Computed values

PBEsol run on Heusler FeCo2Ge (remark: without LO-TO splitting) finished: highest phonon wavenumber at q = 0 (without LO–TO splitting) = 252 1/cm
HSE06 run on orthorhombic ScNiC2 [Amm2, no. 38] finished: mean density of states in a window of roughly ±0.2 eV centred on EF = 0.162 states/eV per atom, mean carrier speed at the Fermi energy = 5.770 10⁵ m/s
HSE06 run on monoclinic Mo2InGaO6 [Pm, no. 6] finished: magnetic moment per atom = 0.4 μB per atom
HSE06 run on tetragonal CaBiO2I [I4mm, no. 107] finished: ρ = 6.274 g/cm3, nearest-neighbor distance averaged over all atoms = 2.498 Å, cell length a = 3.988 Å, c-axis lattice parameter = 13.58 Å, mean distance d_avg of the 4 nearest atoms from the Ca site = 2.310 Å
HSE06 run on MgHg4S5 [I-4m2] finished: calculated bandgap = 1.0 eV
r²SCAN run on tetragonal BeZn4S5 [I-4m2, no. 119] finished: electron band mass = 0.23 mₑ
TM run on SrHfP2O8 [P-3m1] finished: harmonic average of the effective mass of holes over crystal directions = 2.257 mₑ
r²SCAN run on SrAl2O4 [C2], +1.5% biaxial strain in the (010) plane finished: mean atomic volume = 14 Å³ per atom; vs measured: unstrained SrAl2O4 (P21): volume 13.71 Å³/atom (diffraction)